Simulation summary

CH₃Cl₃Sn (Pnma), +2.4% [001]/[010] shear strain; r2SCAN+D3(BJ) (remark: doubtful); orientationally averaged effective hole mass (harmonic average): 1.427 mₑ
C₃H₉Br₂IO (C2/c); DFT-r2SCAN (remark: doubtful); orientationally averaged effective hole mass (harmonic average): 2.729 mₑ
NiO (R-3m), +1.5% uniaxial strain along [1-100], other dimensions held; DFT-PBEsol (remark: doubtful); orientationally averaged effective hole mass (harmonic average): 0.920 mₑ; vs experimental value: unstrained NiO (rocksalt, Fm-3m): hole mass 6 m_e
SrCaHf₂O₆ (P4/mmm), lattice parameters set to SrPbHf₂O₆ values; DFT-PBEsol (remark: doubtful); orientationally averaged effective hole mass (harmonic average): 1.267 mₑ
HfSi₃C₄ (Amm2); MN15-L; orientationally averaged effective hole mass (harmonic average): 1.437 mₑ
C₁₆H₄Cl₄N₄ (P1̄); r2SCAN+D3(BJ) (remark: doubtful); orientationally averaged effective hole mass (harmonic average): 1.419 mₑ
PbCdSe2 (Pmmn); rev-vdW-DF2 (remark: doubtful: the gap is so narrow that the bands may be inverted); orientationally averaged effective hole mass (harmonic average): 0.221 mₑ
CsHgAlF₆ (P312); DFT-r2SCAN (remark: doubtful: two programs disagree under PBEsol); orientationally averaged effective hole mass (harmonic average): 6.586 mₑ
PbSO₃ (P2₁/m); DFT-r2SCAN; orientationally averaged effective hole mass (harmonic average): 2.480 mₑ
ZrS₃ (Cmcm), ε_[001] = +1%, uniaxial; EV93; orientationally averaged effective hole mass (harmonic average): 1.199 mₑ; vs experimental value: unstrained ZrS3 (P21/m): hole mass 0.87 m_e (along b, nano-ARPES)
Be₂Zn₅S₄Se₃ (R3m); DFT-PBEsol; orientationally averaged effective hole mass (harmonic average): 0.399 mₑ
NaBrF (I4/mmm); SCAN; orientationally averaged effective hole mass (harmonic average): 1.205 mₑ
C3H20N4Se10 (Fmm2), on the lattice of C3H20N4S10; rVV10 (remark: doubtful); orientationally averaged effective hole mass (harmonic average): 2.251 mₑ
ScAlCl6, sheet, +3% biaxial strain in its plane; DFT (LDA) (remark: doubtful); orientationally averaged effective hole mass (harmonic average): 2.367 mₑ
CdZnGeSe₄ (I4̄), (001) in-plane biaxial strain of -4.5%; DFT-HSE06 (remark: doubtful); orientationally averaged effective hole mass (harmonic average): 0.695 mₑ
fcc Ar (Fm-3m); rVV10 (remark: doubtful); orientationally averaged effective hole mass (harmonic average): 2.268 mₑ
Ta₂O₅ (P1̄); LMBJ (remark: doubtful); orientationally averaged effective hole mass (harmonic average): 3.572 mₑ
ZnSb₂O₆ (C2/m), at a pressure of 10 GPa; DFT-PBEsol (remark: doubtful); orientationally averaged effective hole mass (harmonic average): 1.220 mₑ
C₁₀H₁₀O₄Se₂ (P1̄); r2SCAN+rVV10; orientationally averaged effective hole mass (harmonic average): 1.464 mₑ
Cu₂ZnGeS₄ (Aem2); DFT-PBEsol; orientationally averaged effective hole mass (harmonic average): 0.632 mₑ; relative energy vs. I4̄2m ordering: 3.769 meV atom⁻¹
ordered AlSe₀.₅S₀.₅ (R3m); rev-vdW-DF2; orientationally averaged effective hole mass (harmonic average): 0.497 mₑ; G_Hill: 19.31 GPa; isotropic Young's modulus in the Voigt–Reuss–Hill (VRH) scheme: 48.33 GPa; C11: 100.8 GPa; C12: 26.78 GPa
cubic double perovskite Sr₂AlNbO₆, ε_[111] = +2.4%, uniaxial; DFT-r2SCAN (remark: doubtful: the result may have an error that comes from the set-up or the analysis); orientationally averaged effective hole mass (harmonic average): 1.204 mₑ
YF₃ (Pmmn); DFT-HSE06 (remark: doubtful); orientationally averaged effective hole mass (harmonic average): 1.726 mₑ
CHN₅O₃ (Cc); r2SCAN+D3(BJ) (remark: doubtful); orientationally averaged effective hole mass (harmonic average): 4.066 mₑ
ordered GaTe₀.₂₅S₀.₇₅ (Pm), P1 ordering, 39% unlike pairs; rev-vdW-DF2; orientationally averaged effective hole mass (harmonic average): 0.340 mₑ; relative energy vs. Cm ordering: -0.131 meV atom⁻¹
Cd₂ZnWO₆ (P2₁/c), +1.5% [001]/[010] shear strain; DFT-PBEsol; orientationally averaged effective hole mass (harmonic average): 0.686 mₑ; energy relative to the unstrained structure: 0.459 meV atom⁻¹; τ_shear: 0.858 GPa
BiSbO₄ (Cmc2₁); rSCAN; orientationally averaged effective hole mass (harmonic average): 1.767 mₑ
CdAl2O4 (Imma); DFT-PBEsol; orientationally averaged effective hole mass (harmonic average): 1.117 mₑ; G_Hill: 83.42 GPa; isotropic Young's modulus in the Voigt–Reuss–Hill (VRH) scheme: 218.2 GPa; Poisson's ratio (Hill): 0.308; isotropic aggregate VP: 7.623 km s⁻¹
SbGaO₃ (Cm); r2SCAN+rVV10 (remark: doubtful); orientationally averaged effective hole mass (harmonic average): 1.425 mₑ
CdZn₂HgSe₃Te (Cc); DFT-r2SCAN; orientationally averaged effective hole mass (harmonic average): 0.197 mₑ; relative energy taking the Cm atomic ordering with 67% unlike-species pairs as zero: 8.716 meV atom⁻¹
Ag₃NbS₃Te (R3m); TASK; orientationally averaged effective hole mass (harmonic average): 0.722 mₑ
Cd₅Mg₂S₆Se (R3m); DFT-PBEsol; orientationally averaged effective hole mass (harmonic average): 0.426 mₑ